Task: estimate the PBE+D3 result for tetragonal LaOF in P4/nmm (-1.2% uniaxial strain along [110]).
Answer: volume 16.1 Å³ per atom
Measurements on unstrained LaOF (P4/nmm) find a volume of 16.32 Å³/atom (diffraction).

Q: What does mBJ give for lanthanum yttrium oxide in #156 (remark: doubtful)?
A: The hole mass (harmonic mean over directions) is 1.562 m_e.

Task: estimate the PBE+D3(BJ) result for ordered Hf₀.₂Ti₀.₈Se₂ in #164 (+0.75% biaxial strain in the (0001) plane).
Answer: strain normal to the (0001) plane -0.351 %

Task: estimate the DFT-PBE result for Al₃V₃N₈ (aluminum vanadium nitride) in #174.
Answer: volume 12.8 Å³ per atom

Q: What does DFT-PBEsol give for In₂AlNP₂ in #156?
A: The shear modulus (Hill average) is 36.45 GPa, the Young's modulus (Hill average) is 95.84 GPa, the elastic constant C11 is 138.9 GPa, the elastic constant C12 is 61.17 GPa, the elastic constant C13 is 52.04 GPa and the elastic constant C33 is 169.0 GPa.

Q: What does DFT-PBEsol give for LaAuCoGe₂ (lanthanum gold cobalt germanide) in #119?
A: The density is 9.696 g/cm³, the mean distance to the nearest neighbour is 2.645 Å, the lattice constant a is 4.204 Å, the lattice constant c is 10.47 Å and the mean distance from the Au site to its 4 nearest neighbours is 2.499 Å.

Q: What does DFT-PBE give for intermetallic Hf₂ZrV in #44 (+1% biaxial strain in the (001) plane)?
A: The lattice constant a is 3.415 Å, the lattice constant b is 9.941 Å, the lattice constant c is 4.871 Å, the density is 10.03 g/cm³, the mean distance to the nearest neighbour is 2.846 Å and the shortest distance from Hf to its first shell of neighbours is 2.804 Å.

Task: estimate the DFT-PBE result for ordered CdS₀.₅Se₀.₅ in #8 (+1% biaxial strain in the (100) plane).
Answer: longest distance from Se to its first shell of neighbours 2.686 Å and strain normal to the (100) plane -1.138 %